Calculations on a sheet of MoSSe (+1% biaxial strain in its plane) with PBE (remark: without LO-TO splitting) yield a highest optical phonon frequency at Γ of 424 cm⁻¹. With PBE, we obtain for SiSn [Fm$\bar{3}$m, cubic] (-1.5% biaxial strain parallel to (001)) (remark: without LO-TO splitting) a highest optical phonon frequency at Γ of 210 cm⁻¹. Calculations on rock-salt magnesium telluride with r2SCAN (remark: without LO-TO splitting) yield a highest optical phonon frequency at Γ of 144 cm⁻¹. Experimentally, MgTe (phase not stated) has a zone-centre TO phonon of 235 cm⁻¹ (300 K, Raman spectroscopy). With EAM (force field), we obtain for Co$_2$PdNi [P2$_1$/m, monoclinic] (remark: without LO-TO splitting) a highest optical phonon frequency at Γ of 286 cm⁻¹. Calculations on Al5P4As [Imm2] with PBE (remark: without LO-TO splitting) yield a highest optical phonon frequency at Γ of 436 cm⁻¹. Calculations on GeSi$_3$O$_8$ [Immm, orthorhombic] with r2SCAN (remark: without LO-TO splitting) yield a highest optical phonon frequency at Γ of 938 cm⁻¹. With SevenNet-0 (machine-learned potential), we obtain for Ga [Cmce] (+1% biaxial strain in the (100) plane) (remark: doubtful: it relaxed to a cell whose proportions differ from the given one's by over 8%; without LO-TO splitting) a highest optical phonon frequency at Γ of 181 cm⁻¹. In the lab, unstrained Ga (Cmce) shows a highest zone-centre phonon of 246 cm⁻¹ (Raman scattering). Calculations on TiCSi2O8 [C2] with MACE-MPA-0 (machine-learned potential) (remark: without LO-TO splitting) yield a highest optical phonon frequency at Γ of 1087 cm⁻¹.